Simulation summary

AlCu4 in P2_13, +2% biaxial strain in the (001) plane | r²SCAN | volume 12.4 Å³ per atom
ZrSiS in P4/nmm | r²SCAN | volume 17.1 Å³ per atom; vs measured: volume = 16.95 Å³/atom (diffraction)
Ga6PAs5 in Cm, -3% biaxial strain in the (010) plane | GFN1-xTB (tight binding) | volume 22.9 Å³ per atom
C21H12OTe2 in P2/c | r2SCAN+rVV10 (remark: doubtful: the cells may differ in a second way, such as a distortion that only some of them made, so their differences needn't come from the stated change) | volume 11.3 Å³ per atom
Cd3MgTeSe3 in R3m | LDA | volume 27.9 Å³ per atom
GaLaO3 in Imma | r²SCAN | volume 11.8 Å³ per atom; vs measured: GaLaO3 (Pnma): volume = 11.74 Å³/atom (diffraction)
In3Fe2 in P-3m1 | HSE06 | volume 20.1 Å³ per atom
ZrGe4SiN8 in I-4 | r²SCAN | volume 11.8 Å³ per atom
Pd5Ni5Fe2 in Pmmm, Pmmm order with 67% unlike pairs | PBEsol | volume 12.4 Å³ per atom
ecandrewsite (TiZnO3), +2% biaxial strain in the (0001) plane | PBEsol | volume 10.5 Å³ per atom
C22F14 in P2_1/c, -3% biaxial strain in the (010) plane | r2SCAN+rVV10 | volume 10.3 Å³ per atom; vs measured: unstrained C22F14 (P21/c): volume = 11.07 Å³/atom (173 K, diffraction)
CaCdPH in P63mc | SevenNet-l3i5 (machine-learned potential) | volume 19.2 Å³ per atom
Ni2Co3Rh in Amm2 | PBEsol | volume 11.0 Å³ per atom
Al2Ta in Fddd | HSE06 | volume 16.6 Å³ per atom
VNb2ZrN4 in P2/m, no spin | PBEsol | volume 10.3 Å³ per atom
GaLi2Ba in R-3m | optB86b-vdW | volume 26.3 Å³ per atom